Simulation summary

Q: What does HSE06 give for Sr6N3Cl2F [P-3m1, #164]?
A: The calculated band gap E_g is 2.79 eV.

Task: estimate the G₀W₀@r2SCAN result for calcium copper phosphide (Ca2Cu6P5) [I4/mmm, #139].
Answer: G0W0 quasiparticle lifetime of electrons 2 eV above the Fermi level 13.8 fs, inelastic mean free path (IMFP) of 2 eV electrons from G₀W₀ 5.9 nm, inelastic mean free path (IMFP) of 5 eV electrons from G₀W₀ 1.7 nm, G0W0 quasiparticle lifetime of holes 2 eV below the Fermi level 9.2 fs and G0W0 hole inelastic mean free path at 2 eV 2.7 nm

Q: What does r2SCAN, with independent particles give for Ca16Zr9Ta7O41N7 [P1, #1] (gap: own, wavelength: 365, pitch: 164, height: 292)?
A: The 365 nm refractive index (RI) of the film is 2.61 and the imaginary part of the film's refractive index at 365 nm is 0.22.

Q: What does PBEsol give for titanium gallium carbide (Ti4GaC2) [Cmcm, #63]?
A: The ρ(300 K) for 8 nm × 8 nm wire is 26.8 uOhm cm.

Task: estimate the r2SCAN result for the (20-1) surface of iron aluminum silicide (Fe8Al2Si) [C2/m, #12].
Answer: specific surface energy 2.09 J/m^2

Q: What does HSE06+D3 give for BiSnO2Cl [I4mm, #107]?
A: The calculated smallest direct gap is 2.35 eV, the calculated band gap including spin-orbit coupling is 2.00 eV, the mass per unit volume is 7.36 g/cm³ and the formation energy ΔE_cp relative to the most competing phases is 65 meV/atom.

Task: estimate the a learned potential, harmonic, on a structure that the potential relaxed and DFT didn't result for yttrium copper germanide (Y2CuGe3) [P6/mmm, #191].
Answer: minimum optical mode frequency at Γ from a machine-learning force field (MLFF, imaginary modes negative) 26 1/cm, ω_max(Γ) (MLIP, no LO-TO splitting) 296 1/cm, lowest cell-doubling zone-boundary phonon frequency (MLIP, imaginary modes shown as negative) 16 1/cm, imaginary soft-mode frequency from an ML potential (most negative value, 0 if none) 0 1/cm, maximum phonon frequency (machine-learning potential) 300 1/cm and MLIP-predicted mean phonon wavenumber 158 1/cm

Q: What does r2SCAN give for the (101) surface of Ag2Cu2O3 [I41/amd] (remark: may be polar)?
A: The specific surface energy is 0.83 J/m^2.

Task: estimate the HSE06 result for magnesium zirconium oxide (MgZrO3) [R3c, #161] (remark: with a line 87% as strong at 222 cm⁻¹).
Answer: ω of the strongest Raman mode in HSE06 569 1/cm

Q: What does r2SCAN give for PtVO4 [I41md] (remark: without scattering by spins)?
A: The κ_L along a at 300 K (BTE, r2SCAN) is 19.20 W m⁻¹ K⁻¹, the BTE-calculated b-direction phonon thermal conductivity κ_ph at 300 K in r2SCAN is 19.20 W m⁻¹ K⁻¹, the κ_L along c at 300 K (r2SCAN-BTE) is 30.34 W m⁻¹ K⁻¹, the mean κ_lat at 300 K with no phonon–isotope scattering (r2SCAN phonon BTE) is 22.98 W m⁻¹ K⁻¹ and the phonon thermal conductivity κ_ph in the direction where it is highest, from the Boltzmann equation with r2SCAN at 300 K is 30.34 W m⁻¹ K⁻¹.

Q: What does r2SCAN+rVV10 give for barium copper thorium telluride (Ba2Cu2ThTe5) [C2/m, #12]?
A: The phonon thermal conductivity κ_ph in the direction where it is highest, from the Boltzmann equation with r2SCAN at 300 K is 2.06 W m⁻¹ K⁻¹.

Q: What does Boltzmann equation in r2SCAN+rVV10, with Zn's mass set to 200.6 give for Cd4ZnTe5 [R3m] (temperature: 300, mass of: Zn, mass: 200.6)?
A: The wave-like tunneling fraction of the lattice thermal conductivity at 300 K from the Boltzmann transport equation in r2SCAN with the mass of one element altered is 3.11 %, the relative weight of four-phonon processes in the scattering of heat-conducting phonons at 300 K after changing the mass of one atomic species (r2SCAN Boltzmann transport) is 30.6 %, the mean free path Λ_50 at which the normalized cumulative κ_lat reaches 0.5 (r²SCAN BTE, one element's mass modified, T = 300 K) is 97.2 nm, the a-axis lattice thermal conductivity κ_lat at 300 K with mass substitution on one element (r2SCAN, phonon BTE) is 3.45 W m⁻¹ K⁻¹, the phonon thermal conductivity along the b axis at T = 300 K from r²SCAN Boltzmann transport calculations with the mass of one atomic species modified is 3.45 W m⁻¹ K⁻¹ and the lattice thermal conductivity along the c axis at 300 K (BTE, r2SCAN, one element's mass modified) is 3.23 W m⁻¹ K⁻¹.

Task: estimate the r2SCAN result for Pd8CuSb2 [Immm].
Answer: ΔH_f -0.33 eV atom⁻¹

Task: estimate the G0W0 with the Bethe-Salpeter equation (from r2SCAN) result for yttrium gallium oxide (Y3GaO6) [Cmc2_1, #36].
Answer: G0W0-BSE energy of the first direct exciton 5.84 eV and calculated E_b of the optical-gap exciton 0.38 eV

Task: estimate the r2SCAN result for rhombohedral Al4C3 [R-3m, #166].
Answer: high-frequency dielectric constant ε_∞ (r2SCAN) 7.22

Q: What does Boltzmann equation in r2SCAN+rVV10, with Ge's mass set to 28.1 give for kesterite-type Cu2ZnGeTe4 (temperature: 300, mass of: Ge, mass: 28.1)?
A: The r²SCAN BTE mode-averaged phonon linewidth normalized by frequency at 300 K with mass substitution on one element is 1.10 %, the wave-like tunneling fraction of the lattice thermal conductivity at 300 K from the Boltzmann transport equation in r2SCAN with the mass of one element altered is 0.85 %, the relative weight of four-phonon processes in the scattering of heat-conducting phonons at 300 K after changing the mass of one atomic species (r2SCAN Boltzmann transport) is 16.1 % and the mean free path Λ_50 at which the normalized cumulative κ_lat reaches 0.5 (r²SCAN BTE, one element's mass modified, T = 300 K) is 154.5 nm.

Q: What does r2SCAN give for cesium thulium cadmium telluride (CsTmCdTe3) [Cmcm, #63]?
A: The λ (r2SCAN, 0.05 holes/atom) is 0.164, the Allen–Dynes log-average phonon frequency (0.05 holes/atom, r2SCAN) is 6.6 meV, the T_c (anisotropic, r2SCAN, 0.05 holes/atom) is 0.0 K and the r2SCAN superconducting transition temperature at a doping of 0.05 holes per atom is 0.0 K.

Q: What does r2SCAN+U give for Ni3SeO6 [R3, #146]?
A: The calculated smallest direct gap is 1.93 eV and the calculated band gap including spin-orbit coupling is 1.87 eV.

Task: estimate the r2SCAN result for a (0001)-oriented Ba3Ir(CN)3 surface [P6_3/m, #176].
Answer: specific surface energy 0.60 J/m^2

Task: estimate the Boltzmann equation in r2SCAN result for KScO2 [R-3m].
Answer: wave-like tunneling fraction of the lattice thermal conductivity at 300 K from the Boltzmann transport equation with r2SCAN 1.95 %, max-to-min anisotropy ratio of the phonon thermal conductivity at 300 K from r²SCAN BTE calculations 1.58, r2SCAN BTE phonon thermal conductivity κ_ph in the direction of poorest heat conduction at 300 K 7.17 W m⁻¹ K⁻¹, average phonon broadening relative to mode frequency at 300 K from the BTE with the r2SCAN functional 1.94 % and average lattice thermal conductivity at 300 K (r2SCAN) 9.93 W m⁻¹ K⁻¹

Task: estimate the HSE06 result for titanium tin oxide (Ti2SnO6) [Pbcn, #60] (temperature: 300, grain: 20).
Answer: κ_L,c (300 K, BTE, HSE06) 7.55 W m⁻¹ K⁻¹

Q: What does HSE06 give for indium tin selenide (In4SnSe4) [Pa-3, #205]?
A: The calculated band gap E_g is 1.62 eV.
Experiment gives it a band gap of 1.6 eV (powder, diffuse reflectance UV-visible spectroscopy).

Task: estimate the harmonic phonons in HSE06 (as a correction to r2SCAN's) result for La2Zr2O7 pyrochlore.
Answer: rms vibrational amplitude of oxygen along a single axis at 298 K with the HSE06 hybrid functional 0.082 angstrom and HSE06 oxygen phonon band center 393 1/cm

Q: What does AMSET without the carriers' screening of phonons (r2SCAN's bands fitted to HSE06's, with spin-orbit coupling) give for ordered In0.5Al0.5Sb [P-4m2, #115]?
A: The Seebeck coefficient calculated with AMSET at 600 K and an electron concentration of 10¹⁹ cm⁻³ is -251 uV/K, the 1/τ_POP (electrons, pure crystal, 600 K) is 16.9 per ps, the relative contribution of polar optical phonons to electron scattering in the pure crystal at 600 K is 77 % and the electrical conductivity at an electron concentration of 10¹⁹ cm⁻³ and 600 K (AMSET) is 465 S/cm.